According to r2SCAN, a neutral antimony-on-arsenic antisite (SbAs) (next to 4 In) in AlAsInSb in P3m1, #156 (36-atom supercell, elemental reference states) has a defect formation energy of 0.44 eV. At the PBE level, a neutral silicon-on-tin antisite (SiSn) in Ge₄Si₃Sn in Amm2, #38 (biaxial ε_∥ = -2% on (001), 32 atoms/cell) shows a mean outward shift of the defect site's first shell of neighbours of -0.168 Å and a largest shift of a host atom of 0.183 Å. At the PBEsol level, SnGeSTe in R3m shows an energy of formation of -0.27 eV/atom. At the MACE-MPA-0+D3(BJ) (machine-learned potential) level, Hg2TeO4 in P2/c shows a shear modulus (Hill average) of 7.81 GPa, a Young's modulus (Hill average) of 21.39 GPa, a highest zone-centre vibration of the computed cell of 770.2 cm⁻¹ and a Poisson's ratio (Hill average) of 0.370. At the PBE level, O₄SiTi(010) in Pmn2₁, #31 (t_film = 9.0 Å) shows a theoretical band gap of 2.89 eV. According to PBEsol, As₂Ga₃P(101̄0) in P6₃mc, #186 (t_film = 6.8 Å) has an electron affinity of 3.95 eV. At the PBE level, Co substituting for Cu in CuS2 in Pa-3 (1 in 8) shows a lattice constant a of 5.786 Å, a mean distance from the doped site to its 6 nearest neighbours of 2.302 Å and a change in volume per atom of -1.857 %. Measurements on F2Pd (P42/mnm) find a volume of 13.87 Å³/atom (diffraction). At the PBE level, rutile-type F₂Pd in P4₂/mnm, #136 shows a volume of 14.1 Å³/atom.